Crystal; Symmetry; System; Functional; Remark; V/N [Å3/atom]; experimental value
Bi1 Na1 Se1 Te1; P3m1; ordered P3m1 structure with 17% unlike-atom pairs; MACE-MPA-0 (machine-learned potential); -; 38.3; -
MgZn3O4; Pm; -; DFT (PBEsol); -; 11.9; -
Mg1 Se1 Sn1 Te1; R3m; -; DFT (PBE); -; 27.3; -
rock-salt SnSb; Fm-3m; -; PET-OMat-S (machine-learned potential); -; 29.5; volume 28.79 Å³/atom (diffraction)
Mo1 Si6 Ta2; I4/mmm; -; MACE-MPA-0 (machine-learned potential); -; 14.1; -
Co1 Rh1; R-3m; -2% isotropic strain within the (11-20) plane; MACE-MPA-0 (machine-learned potential); -; 12.6; -
soda niter (NaNO3); -; -3% isotropic strain within the (0001) plane; DFT (PBE); -; 12.8; unstrained NaNO3 (R-3c): volume 12.48 Å³/atom (293 K, diffraction)
Al3 As5 In2; R3m; +3% isotropic strain within the (0001) plane; LAK; -; 27.2; -
pilsenite (Bi4Te3); R-3m; -1.5% isotropic strain within the (0001) plane; DFT (PBE); -; 35.6; unstrained Bi4Te3 (R-3m): volume 34.22 Å³/atom (diffraction)
tetragonal HfO2; -; -; revPBE; -; 11.5; HfO2 (P21/c): volume 11.53 Å³/atom (diffraction)
Sr2RuFeO6; P4/mmm; -; revPBE+U; doubtful; 12.8; -
La1 Zn5; P6/mmm; -; rSCAN; -; 17.7; volume 18.36 Å³/atom (296 K, diffraction)
Ag1 Bi1 Br4; P2/m; under 1 GPa pressure; PBEsol+D3(BJ); -; 28.6; -
trigonal Te; P3121; under 4.5 GPa pressure; r2SCAN+rVV10; -; 30.2; Te (P3121) at ambient pressure: volume 34.00 Å³/atom (diffraction)
Al1 Bi1 O6 Ti2; P4/mmm; under 10 GPa pressure; MACE-MPA-0 (machine-learned potential); -; 11.6; -
Cd1 S2 Zn1; P-4m2; -; Stillinger-Weber (force field); -; 22.2; -
Al4 P1 Sb3; Cm; -; DFT (PBEsol); -; 26.9; -
theta-Al2O3; C2/m; -1% isotropic strain within the (001) plane; DFT (PBEsol); -; 9.3; unstrained Al2O3 (C2/m): volume 9.37 Å³/atom (diffraction)
Cu1 Mg1 O2; P-6m2; -; DFT (PBE); -; 11.2; -
Nb2 O6 Sn1 Sr1; P4/mmm; -; DFT (r2SCAN); -; 13.2; -
Al2 Mg3 O6; R3m; -; rigid-ion Morse (force field); -; 10.5; -
S4 Se4 W3 Zr1; P-6m2; -; GFN1-xTB (tight binding); doubtful: it relaxed to a cell whose proportions differ from the given one's by over 8%; 19.0; -
ZnSiTe3; R3c; -; WC; -; 25.9; -
La2ZrTiO7; Cmc21; +2% uniaxial strain along [100]; MACE-MPA-0 (machine-learned potential); -; 14.1; -
Al8 Co3 Ir5; Amm2; -; SevenNet-0 (machine-learned potential); -; 12.9; -
TiO2(B); -; [010] axis strained uniaxially by -2%; PET-OMat-S (machine-learned potential); -; 12.1; unstrained TiO2 (P42/mnm): volume 10.41 Å³/atom (diffraction)
Br1 Cs2 I1; Fm-3m; +0.8% isotropic strain within the (001) plane; DFT (PBE); -; 48.3; -
AgTaO3; Pm-3m; -; DFT (PBEsol); -; 12.4; AgTaO3 (R3c): volume 12.10 Å³/atom (diffraction)
Ba3 O9 Sn1 Ti2; Cm; -; DFT (PBE); -; 13.6; -
Ge4 N8 Si1 Sn1; R3m; -0.5% isotropic strain within the (0001) plane; revPBE; -; 10.6; -
Zn2SeTe; P3m1; -; Stillinger-Weber (force field); -; 25.6; -
TaNbO4; P21/c; -1% biaxial strain in the (010) plane; MACE-MPA-0 (machine-learned potential); -; 12.0; -